Task: estimate the r2SCAN+rVV10 result for In₂MnZnF₆ (Fm-3m) (biaxially strained by -2% in the (110) plane).
Answer: volume per atom 14.1 Å3/atom

Task: estimate the hybrid DFT (HSE06) result for YScInN₃ (Imm2).
Answer: volume per atom 12.8 Å3/atom

Q: What does r2SCAN+SOC give for Au5InAl4 (P4/mmm)?
A: The volume per atom is 17.1 Å3/atom.

Task: estimate the PET-OMAD-S (machine-learned potential) result for γ-TiCu (biaxially strained by -2.4% in the (100) plane).
Answer: volume per atom 13.6 Å3/atom
Measurements on unstrained TiCu (P4/nmm) find a volume of 14.22 Å³/atom (diffraction).

Q: What does r2SCAN+D3(BJ) give for BaPbI (R-3m)?
A: The volume per atom is 43.8 Å3/atom.

Task: estimate the DFT-PBEsol result for SrPb5Te6 (C2/m) (at 4.5 GPa).
Answer: volume per atom 31.2 Å3/atom

Q: What does PET-MAD-S 1.6 (machine-learned potential) give for La₂Al₂Se (C2/m)?
A: The volume per atom is 27.1 Å3/atom.

Q: What does DFT (r2SCAN) give for TaAlSn (Imma)?
A: The volume per atom is 22.6 Å3/atom.